{"compound": "KLaO2", "space_group": "No. 166", "system": "+3.6% biaxial strain in the (10-10) plane", "method": "LDA", "(10-10) out-of-plane strain [%]": -2.042}
{"compound": "ordered WS1.75Se0.25", "space_group": "No. 8", "method": "PBE+D3(BJ)", "hole effective mass (harmonic mean over directions) [m_0]": 0.664}
{"compound": "In6SbBi", "space_group": "No. 187", "method": "LDA", "remark": "doubtful: it includes the strain energy of another functional's geometry", "E_form [eV per atom]": 0.2}
{"compound": "Bi5SbSe4Te5", "space_group": "Cm", "system": "+1.2% biaxial strain in the (001) plane", "method": "GFN1-xTB (tight binding)", "E_strain [meV atom⁻¹]": 1.540, "average in-plane stress (tensile positive) [GPa]": 0.727}
{"compound": "cubic BaF2", "space_group": "Fm-3m", "system": "-1% biaxial strain in the (110) plane", "method": "PW91", "cell volume per atom [Å³/atom]": 20, "experimental value": "unstrained BaF2 (Fm-3m): volume = 19.86 Å³/atom (diffraction)"}
{"compound": "GdGa2AlO6", "space_group": "No. 146", "system": "-1.5% uniaxial strain along [0001]", "method": "MACE-MPA-0 (machine-learned potential)", "cell volume per atom [Å³/atom]": 11}
{"compound": "CsCl-type AuY", "method": "LDA (VWN)", "DOS within ~0.2 eV of E_F [states/eV per atom]": 0.616, "Fermi velocity averaged over the Fermi surface [10⁵ m/s]": 6.050}
{"compound": "ordered Mg0.5Zn0.5O", "space_group": "No. 115", "method": "PBE+D3(BJ)", "computed band gap [eV]": 1.8, "experimental value": "Mg0.5Zn0.5O (alloy): band gap = 4.5 eV (film, metastable solid solution)"}
{"compound": "In2GaAl3N6", "space_group": "P31m", "system": "-1.2% uniaxial strain along [0001]", "method": "MACE-MPA-0+D3(BJ) (machine-learned potential)", "cell volume per atom [Å³/atom]": 12}
{"compound": "Ca2CuFeO4", "space_group": "No. 123", "system": "+2.4% biaxial strain in the (001) plane", "method": "RPBE", "DOS within ~0.2 eV of E_F [states/eV per atom]": 0.264, "degree of spin polarisation around E_F [%]": -46.31, "largest local spin magnetic moment μ_spin [μ_B]": 3.090}
{"compound": "CaCd2AsBi", "space_group": "P3m1", "method": "PET-OMAD-S (machine-learned potential)", "G_Hill [GPa]": 17.57, "E_VRH [GPa]": 46.31, "stiffness matrix element C11 [GPa]": 75.02, "stiffness matrix element C12 [GPa]": 33.32, "stiffness matrix element C13 [GPa]": 26.62, "stiffness matrix element C33 [GPa]": 61.36}
{"compound": "Cu4CdCaSn2S8", "space_group": "P-42m", "method": "PBEsol", "ρ [g/cm^3]": 4.409, "mean NN distance [Å]": 2.348, "unit cell dimension a [Å]": 5.644, "c-axis length [Å]": 10.65, "average Ca-site bond length (4 nearest neighbors) [Å]": 2.657}
{"compound": "TlCrOF3", "space_group": "No. 4", "method": "PBE+U", "magnetic moment [μB per atom]": 0.3}
{"compound": "SnS (stannous sulfide)", "space_group": "No. 62", "method": "PBE0", "computed minimum direct band gap [eV]": 1.984, "experimental value": "smallest direct gap = 1.3 eV (orthorhombic)"}
{"compound": "WMoAsP", "space_group": "No. 25", "system": "+4.5% uniaxial strain along [010]", "method": "PBEsol", "DOS within ~0.4 eV of E_F [states/eV per atom]": 0.543}
{"compound": "ordered MoSe0.5Te1.5", "space_group": "No. 187", "system": "-1% biaxial strain in the (0001) plane", "method": "PBE0@PBE", "computed band gap [eV]": 1.4}
{"compound": "wurtzite GaN", "space_group": "P63mc", "system": "+5.4% shear strain between [0001] and [11-20]", "method": "PBE", "lowest q = 0 optical phonon frequency ν_opt (minus sign if imaginary) [cm-1]": 137.5, "one-third of the trace of the high-frequency dielectric tensor": 6.025, "long-wavelength refractive index n_∞ averaged over polarisation directions": 2.455, "experimental value": "unstrained GaN (wurtzite, P63mc): electronic permittivity = 5.35 (high-frequency), refractive index = 2.3 (infrared)"}
{"compound": "PbSnS2", "space_group": "R-3m", "system": "+1.5% biaxial strain in the (11-20) plane", "method": "PET-OMat-S (machine-learned potential)", "cell volume per atom [Å³/atom]": 26}
{"compound": "cubic strontium tin oxide", "system": "-1% uniaxial strain along [111]", "method": "PBE", "hole effective mass (harmonic mean over directions) [m_0]": 1.025, "E_strain [meV atom⁻¹]": 0.966, "σ_uniaxial (tensile > 0) [GPa]": -2.063}
{"compound": "NaLiW2O4", "space_group": "No. 12", "method": "PBEsol", "E_form [eV per atom]": -1.8}
{"compound": "ZnSnPAs", "space_group": "No. 24", "method": "PBE+D3(BJ)", "remark": "doubtful: it includes the strain energy of another functional's geometry", "E_form [eV per atom]": -0.2}
{"compound": "In8As5Sb3", "space_group": "Pmm2", "system": "Pmm2 order with 54% unlike pairs", "method": "HSE06", "remark": "doubtful: it includes the strain energy of another functional's geometry", "energy relative to the Pm ordering [meV atom⁻¹]": 0.592}
{"compound": "InSc3O6", "space_group": "No. 8", "method": "SevenNet-0 (machine-learned potential)", "lowest q = 0 optical phonon frequency ν_opt (minus sign if imaginary) [cm-1]": 89.43}
{"compound": "Ta3SnS6", "space_group": "No. 193", "system": "-2% biaxial strain in the (0001) plane", "method": "PBE", "unit cell dimension a [Å]": 5.690, "c-axis length [Å]": 14.85, "ρ [g/cm^3]": 6.810, "mean NN distance [Å]": 2.508, "smallest first-neighbour distance of tantalum [Å]": 2.467, "longest center-to-vertex distance in the Ta coordination polyhedron [Å]": 2.484}
{"compound": "Mg5CdO6", "space_group": "No. 65", "method": "BLYP", "remark": "doubtful: it includes the strain energy of another functional's geometry", "E_form [eV per atom]": -2.6}
{"compound": "Cr3P", "space_group": "No. 121", "system": "-2% biaxial strain in the (110) plane", "method": "PBE", "unit cell dimension a [Å]": 9.026, "c-axis length [Å]": 4.395, "ρ [g/cm^3]": 6.941, "mean NN distance [Å]": 2.277, "smallest first-neighbour distance of chromium [Å]": 2.229, "longest center-to-vertex distance in the Cr coordination polyhedron [Å]": 2.958, "experimental value": "unstrained Cr3P (tetragonal, I-4): density = 6.2 g/cm³"}
{"compound": "ordered Hf0.5Zr0.5O2", "space_group": "No. 115", "system": "+1.6% uniaxial strain along [110]", "method": "PBE", "remark": "doubtful", "lowest q = 0 optical phonon frequency ν_opt (minus sign if imaginary) [cm-1]": 14.95}
{"compound": "AgCuCd", "space_group": "No. 74", "system": "+0.75% uniaxial strain along [001]", "method": "PET-OMat-S (machine-learned potential)", "E_strain [meV atom⁻¹]": 0.103, "σ_uniaxial (tensile > 0) [GPa]": 0.252}
{"compound": "InAl2N3", "space_group": "No. 71", "method": "LDA", "computed band gap [eV]": 2.4}
{"compound": "KCr3O8", "space_group": "No. 12", "system": "-2% uniaxial strain along [001]", "method": "PBEsol", "remark": "doubtful: the gap is so narrow that the bands may be inverted", "hole effective mass (harmonic mean over directions) [m_0]": 2.258}
{"compound": "EuSiSb2", "space_group": "P3m1", "method": "PBEsol", "unit cell dimension a [Å]": 3.940, "c-axis length [Å]": 9.209, "ρ [g/cm^3]": 5.680, "mean NN distance [Å]": 2.703}
{"compound": "rutile titanium(IV) oxide", "method": "r²SCAN", "remark": "doubtful", "effective mass of electrons [m_0]": 0.88, "experimental value": "TiO2 (anatase, I41/amd): electron mass = 1 m_e (single crystal)"}